First-principles data

When C₈H₄N₂ [No. 14] (3 GPa) is calculated with HSE06+D3, the calculated Eg is 3.86 eV.
We ran HISS on Cd3Zn2STe4 [R3m] and found that its me* is 0.17 m_e.
When Pd2Ge2TeSe [P21] is calculated with PET-OMat-S (machine-learned potential), the lowest zone-centre optic mode frequency (negative when imaginary) is 69.04 cm⁻¹.
When Ba2TaNbO7 [Amm2] is calculated with DFT-HSE06, the calculated Eg is 4.05 eV.
We ran PET-OMat-S (machine-learned potential) on ZnRu₄Mn₃ [No. 166] (remark: without LO-TO splitting) and found that its highest Γ-point phonon frequency is 244 cm⁻¹.
We ran PET-OMAD-S (machine-learned potential) on Sn₃Ru₇ [No. 12] and found that its lowest zone-centre optic mode frequency (negative when imaginary) is -90.53 cm⁻¹.
We ran SevenNet-0+D3(BJ) (machine-learned potential) on AlCuSiO₄ [No. 82] and found that its formation energy per atom is -2.28 eV/atom.
When NbTiN₂ [No. 123] is calculated with PET-MAD-S 1.6 (machine-learned potential), the average volume per atom is 10.2 Å^3/atom.
When InCa₂SbO₆ [No. 146] is calculated with DFT-PBEsol, the hole effective mass (harmonic mean over directions) is 3.083 m_e, the GH is 63.15 GPa, the aggregate Young's modulus Y (VRH) is 164.8 GPa, the C11 is 258.4 GPa and the C12 is 127.6 GPa.
We ran r²SCAN+rVV10 on MoZrTi₂S₈ [No. 10] (uniaxial [100] strain of -1.5%) and found that its net magnetization is 0.14 μ_B/atom.
When Pt₃Ti₂ [No. 63] (+2.4% [001] uniaxial strain, lateral dimensions fixed) is calculated with TASK, the D(E) averaged from about 0.2 eV below to about 0.2 eV above EF is 0.544 states/eV per atom.
When Zn₄CdMgO₆ [No. 156] is calculated with DFT-HSE06, the formation energy per atom is -1.63 eV/atom.
When Al₂NiIr₂CrTi₂ [No. 115] is calculated with DFT-r2SCAN (remark: doubtful), the D(E) averaged from about 0.2 eV below to about 0.2 eV above EF is 0.482 states/eV per atom, the spin polarization around the Fermi energy is -12.17 %, the GH is 82.03 GPa, the aggregate Young's modulus Y (VRH) is 216.0 GPa, the C11 is 343.5 GPa and the C12 is 72.96 GPa.
When ordered LaNiSn₀.₅Si₀.₅P [No. 99] is calculated with PBEsol+DMFT, the largest long-lived d-shell local moment in the paramagnetic state is 0.085 Bohr magnetons, the maximum short-time (τ = 0) d-shell moment is 0.981 Bohr magnetons and the quasiparticle mass renormalisation is 1.181.
We ran MACE-MPA-0+D3(BJ) (machine-learned potential) on AlInSi2Te6 [P312] (remark: without LO-TO splitting) and found that its highest Γ-point phonon frequency is 493 cm⁻¹.
When Ta2WMo6 [C2/m] is calculated with DFT-HSE06, the D(E) averaged from about 0.2 eV below to about 0.2 eV above EF is 0.386 states/eV per atom.
When CoNi2Pd3 [R32] is calculated with DFT-PBEsol, the average volume per atom is 12.8 Å^3/atom.
When lithium orthothiostannate [No. 121] is calculated with DFT (LDA) (remark: doubtful), the hole effective mass (harmonic mean over directions) is 0.722 m_e.
When Zn₁₇Y₂ [No. 166] is calculated with DFT-PBEsol, the mass density is 7.399 g cm⁻³, the average nearest-neighbour interatomic distance is 2.581 Å, the lattice parameter along the a axis is 8.818 Å, the length of lattice vector c is 12.89 Å and the mean Y-site bond distance (CN = 19) is 3.223 Å. In the lab, it shows a = 8.971, c = 13.139 Å (single crystal, single-crystal diffraction).
We ran PET-MAD-S 1.6 (machine-learned potential) on Ru₃Si₂B₂ [No. 65] and found that its lowest zone-centre optic mode frequency (negative when imaginary) is 44.36 cm⁻¹.
We ran TM on Al₂Ga₂NSb₃ [No. 5] (remark: doubtful: the cell isn't fully relaxed) and found that its average volume per atom is 22.7 Å^3/atom.
When ordered Cu₂Zn₀.₅Cd₀.₅SnS₄ [No. 5] (-2% isotropic strain within the (001) plane) is calculated with DFT-r2SCAN, the E(ε) − E(0) is 6.782 meV per atom and the average in-plane normal stress (+ tensile, − compressive) is -2.591 GPa.
When Re₃Si [No. 225] is calculated with DFT-HSE06 (remark: without LO-TO splitting), the highest Γ-point phonon frequency is 247 cm⁻¹.
We ran DFT-PBEsol on lithium bismuthide [No. 194] and found that its formation energy per atom is -0.55 eV/atom. In the lab, Li3Bi (Fm-3m) shows a formation enthalpy of -230 kJ/mol (298 K, thermochemical tables).